Formula & Symmetry & System & Method & Remark & Result & measured \\
\hline
Pt7Mn & R-3m, no. 166 & - & r²SCAN & doubtful & D(E) averaged from about 0.4 eV below to about 0.4 eV above EF 0.958 states/eV per atom & - \\
Al5Ni2Ta & I4/mmm, no. 139 & - & PBEsol & - & D(E) averaged from about 0.2 eV below to about 0.2 eV above EF 0.290 states/eV per atom; Voigt–Reuss–Hill shear modulus 91.26 GPa; modulus of elasticity (Hill average) 227.6 GPa; elastic stiffness coefficient c11 269.1 GPa; elastic stiffness coefficient c12 72.58 GPa; elastic stiffness coefficient c13 108.0 GPa & - \\
Ta2Se & P4/nmm, no. 129 & under biaxial strain of -3% in the (001) plane & rVV10 & - & volume 19.3 Å^3/atom & unstrained Ta2Se (P4/nmm): volume = 18.67 Å³/atom (diffraction) \\
Al5PAs4 & R-3m & +1.2% uniaxial strain along [0001] & HSE06 & - & D(E) averaged from about 0.2 eV below to about 0.2 eV above EF 0.267 states/eV per atom & - \\
Zn4Pd4ScYSr2 & C2/m, no. 12 & - & HSE06 & - & D(E) averaged from about 0.4 eV below to about 0.4 eV above EF 0.506 states/eV per atom & - \\
AlPd2Ta & P6_3/mmc, no. 194 & - & r²SCAN & - & theoretical density 10.91 g/cm³; mean distance to the closest neighbouring atom 2.603 angstrom; a 4.243 angstrom; lattice parameter c 8.218 angstrom; mean Ta-site bond distance (CN = 8) 2.787 angstrom & - \\
Al2Au5Ca2 & P4/mmm, no. 123 & under biaxial strain of -0.5% in the (100) plane & r²SCAN & - & energy difference ΔE with respect to the unstrained lattice 0.462 meV atom⁻¹; ⟨σ∥⟩ (tension positive) -0.676 GPa & - \\
ScCa2SbO6 & P4/mmm, no. 123 & - & r²SCAN & doubtful: two programs disagree under PBEsol & directionally averaged hole effective mass (harmonic mean) 1.376 m₀ & - \\
MnCdBaO4 & Fmm2, no. 42 & - & HLE16 & - & calculated E_gap 0.00 eV & - \\
SnTiBa2S6 & P4mm, no. 99 & (001) in-plane biaxial strain of -2.4%, no out-of-plane cell relaxation & SevenNet-0 (machine-learned potential) & doubtful: it relaxed to a cell whose proportions differ from the given one's by over 8% & energy difference ΔE with respect to the unstrained lattice 11.72 meV atom⁻¹; ⟨σ∥⟩ (tension positive) -3.111 GPa & - \\
Al4CoRu2 & R-3m, no. 166 & - & PBEsol & - & volume 14.0 Å^3/atom & - \\
Sn3AgNi4Ca2 & P-4m2, no. 115 & - & r2SCAN+rVV10 & - & volume 19.1 Å^3/atom & - \\
Bi2Ba5OTe & P4/mmm, no. 123 & - & r²SCAN & - & elastic stiffness coefficient c13 17.32 GPa; elastic stiffness coefficient c33 58.37 GPa; elastic stiffness coefficient c44 15.16 GPa; VRH Poisson's ratio 0.254; longitudinal wave speed cL in a polycrystal 3.176 km s⁻¹; speed of sound (shear waves, polycrystal) 1.824 km s⁻¹ & - \\
GaIn2KI4 & P2/m, no. 10 & - & GAM & - & calculated Eg^dir 1.998 eV & - \\
BeCd3S4 & I-42m & -1% uniaxial strain along [110] & HSE06 & - & electron effective mass m* 0.21 m₀ & - \\
FeRh8 & I4/mmm, no. 139 & - & WC & - & magnetic moment 0.20 μB/atom & - \\
GaInCuTe4 & P222, no. 16 & - & LAK & - & calculated E_gap 0.00 eV & - \\
CHI3 & P6_3, no. 173 & under 3 GPa pressure & LDA & - & electron effective mass m* 0.53 m₀ & - \\
BiInNa2Br6 & R3, no. 146 & - & r²SCAN & - & electron effective mass m* 1.03 m₀ & - \\
PdPtRhNb & P4mm, no. 99 & in the unit cell of CrRhPtPd & r2SCAN+rVV10 & - & D(E) averaged from about 0.4 eV below to about 0.4 eV above EF 0.758 states/eV per atom & - \\
W4Ta2Ti & C2/m, no. 12 & - & PBEsol & - & formation energy from the elements -0.05 eV atom⁻¹ & - \\
SnRh2U2 & P4/mbm, no. 127 & - & PBEsol & - & spin polarization around the Fermi energy 60.96 %; max. atomic spin moment ms 1.055 μ_B & ordered moment = 0.53 μB (for U) \\
Ni7Ca3SiGe & R-3m, no. 166 & R-3m atomic arrangement with 100% mixed pairs & PET-OMat-S (machine-learned potential) & - & incompressibility 96 GPa & - \\
C10H6Tl2F4N4 & C2/m, no. 12 & - & r2SCAN+D3(BJ) & doubtful & directionally averaged hole effective mass (harmonic mean) 2.454 m₀ & - \\
SbNS2Cl6 & Immm, no. 71 & under 8 GPa pressure & HSE06+D3 & - & calculated E_gap 2.09 eV & - \\
LiCo2Si & Fm-3m, no. 225 & - & LDA & - & calculated E_gap 0.00 eV & - \\
ordered Si0.5Ge0.4Sn0.1 & Imm2, no. 44 & - & SCAN & doubtful: it includes the strain energy of another functional's geometry & formation energy from the elements 0.07 eV atom⁻¹ & - \\
RuTa & P4/mmm, no. 123 & under 8 GPa pressure & r²SCAN & - & relative volume variation -2.759 % & - \\
PbSrTeO6 & P312, no. 149 & - & HSE06 & - & volume 15.2 Å^3/atom & - \\
Ir3FeTa4 & I4/mmm, no. 139 & in the unit cell of Hf4FeIr3 & rev-vdW-DF2 & - & magnetic moment 0.25 μB/atom & - \\
V2CrBaO8 & P-3m1, no. 164 & - & r²SCAN & - & formation energy from the elements -2.65 eV atom⁻¹ & - \\
ordered SrSe0.8Te0.2 & I4/m, no. 87 & - & PET-OMat-S (machine-learned potential) & without LO-TO splitting & maximum zone-center phonon frequency (no LO-TO splitting) 159 cm-1 & - \\